Computed values

orthorhombic In-Pb compound InPb in Fddd
functional: DFT-PBEsol
atomic volume: 28.0 A^3/atom

Fe3Cu in P63/mmc
functional: SevenNet-l3i5 (machine-learned potential)
atomic volume: 11.9 A^3/atom

tetragonal Nb-W-Pt compound NbW2Pt3 in P4/mmm
functional: vdW-DF3-opt2
atomic volume: 15.6 A^3/atom

B1 cesium fluoride, (001) plane strained biaxially by +1.5%
functional: PET-MAD-S 1.6 (machine-learned potential)
atomic volume: 27.9 A^3/atom
observed: unstrained CsF (Fm-3m): volume = 27.11 Å³/atom (diffraction)